DFT results

tetragonal BaCa2BN3 (P4/mmm)
functional: r2SCAN
crystallographic density Dx: 3.65 g/cm³
energy relative to competing phases: 172 meV atom⁻¹
E_coh: 4.83 eV per atom
N(EF): 0.06 per eV per atom

monoclinic MnAlSiN3 (Cc)
functional: r2SCAN
crystallographic density Dx: 3.95 g/cm³
energy relative to competing phases: 15 meV atom⁻¹
E_coh: 5.53 eV per atom

Ca2In3 (P4/mbm)
functional: r2SCAN
bulk modulus K: 39 GPa

tetragonal Li-Ba-Ga compound Li2BaGa2 (I4/mmm)
functional: r2SCAN+rVV10
E_f: -0.34 eV per atom

hexagonal SiP2O7 (P63/m)
functional: r2SCAN
atomic volume: 11.6 Å³ per atom
measured: SiP2O7 (P21/c): volume 11.01 Å³/atom (diffraction)

KMnO2 (Cmcm)
functional: r2SCAN+U+rVV10
theoretical Eg^dir: 2.38 eV

orthorhombic BaReO3N (Pnma)
functional: HSE06
E_f: -1.81 eV per atom

RbAlGeO4 (Cc)
functional: PBE
theoretical Eg^dir: 3.74 eV

tetragonal Y-Co-In compound YCoIn5 (P4/mmm)
functional: r2SCAN
bulk modulus K: 77 GPa

hexagonal lithium lead fluoride LiPbF3 (P63), gap: HSE06, wavelength: 589, thickness: 500
functional: r2SCAN+rVV10 with independent particles and HSE06's gap, at long wavelengths
zero-frequency IPA refractive index n(0): 1.77
Δn(ω→0) in the IPA: 0.017

TbCoBeSi (Cmcm)
functional: PBE
bulk modulus K: 116 GPa

orthorhombic cesium silver zirconium telluride Cs2Ag2ZrTe4 (C222)
functional: DD-r2SCANH with spin-orbit coupling
DD-r²SCANH direct–fundamental gap difference Eg,dir − Eg: 0.35 eV

tetragonal strontium cobalt iron oxide Sr5Co2Fe2O11 (I4/mmm)
functional: r2SCAN+U
crystallographic density Dx: 5.23 g/cm³
energy relative to competing phases: 33 meV atom⁻¹

tetragonal PbVOF5 (I4)
functional: PBE
net magnetic moment μ: 0.00 μB per atom

PbTh3O7 (P21/m)
functional: r2SCAN
atomic volume: 15.9 Å³ per atom

orthorhombic RbAsO2 (Ibam)
functional: DD-r2SCANH with spin-orbit coupling
theoretical band gap: 5.89 eV

triclinic TlPdSb2O8 (P-1)
functional: a learned potential, on a structure that the potential relaxed and DFT didn't
equilibrium volume V0 from ML force field relaxation only (no DFT relaxation): 11.83 Å³ per atom
MLIP formation energy (MLIP-relaxed structure, no DFT relaxation): -1.163 eV per atom
ML-potential decomposition energy (negative if stable, structure relaxed by the potential and not by DFT): 41 meV atom⁻¹

hexagonal thulium platinum phosphide TmPtP (P-6m2)
functional: r2SCAN
remark: 4f moments left out
net magnetic moment μ: 0.00 μB per atom

orthorhombic strontium nickel platinum silicide SrNi4PtSi3 (Cmcm)
functional: r2SCAN
crystallographic density Dx: 7.49 g/cm³
energy relative to competing phases: 68 meV atom⁻¹
E_coh: 5.10 eV per atom
N(EF): 0.41 per eV per atom

orthorhombic LaHO (Pnma)
functional: PBE
E_f: -2.19 eV per atom

tetragonal potassium europium iron arsenide KEuFe4As4 (P4/mmm)
functional: r2SCAN
theoretical band gap: 0.00 eV

orthorhombic MgBeSi2N4 (Pmn21)
functional: r2SCAN
net magnetic moment μ: 0.00 μB per atom

tetragonal palladium selenide PdSe (P42/m)
functional: r2SCAN
net magnetic moment μ: 0.00 μB per atom

hexagonal calcium copper zinc arsenide Ca2CuZn2As3 (P63/mmc)
functional: HSE06
E_f: -0.84 eV per atom

tetragonal cesium titanium chloride CsTiCl4 (P4/mmm)
functional: r2SCAN+U+rVV10
remark: the magnetic order is undecided
net magnetic moment μ: 0.00 μB per atom

rhombohedral rubidium magnesium fluoride RbMgF3 (R-3)
functional: r2SCANh
theoretical Eg^dir: 8.32 eV
crystallographic density Dx: 3.50 g/cm³

rhombohedral magnesium indium selenide MgIn2Se4 (R-3m), gap: G0W0, wavelength: 589, thickness: 500
functional: r2SCAN with independent particles and G0W0's gap, at long wavelengths
zero-frequency IPA refractive index n(0): 2.42
Δn(ω→0) in the IPA: 0.179

orthorhombic vanadium oxide V5O12 (Imm2)
functional: r2SCAN+U
net magnetic moment μ: 0.00 μB per atom

monoclinic potassium lithium aluminum fluoride KLiAlF5 (C2/c)
functional: PBE
net magnetic moment μ: 0.00 μB per atom

orthorhombic Cs3CoO3(O2) (Ima2)
functional: r2SCAN+U
site magnetic moment (max.): 2.83 μ_B
saturation magnetisation μ_0M_s: 0.00 T
energetic preference for ferromagnetism over the lowest-lying alternative ordering: -266 meV per magnetic atom

orthorhombic tungsten cobalt boride W3CoB (Cmcm)
functional: r2SCAN
bulk modulus K: 288 GPa

monoclinic strontium lanthanum manganese nitride SrLaMnN4 (P21/m)
functional: r2SCAN
E_f: -0.91 eV per atom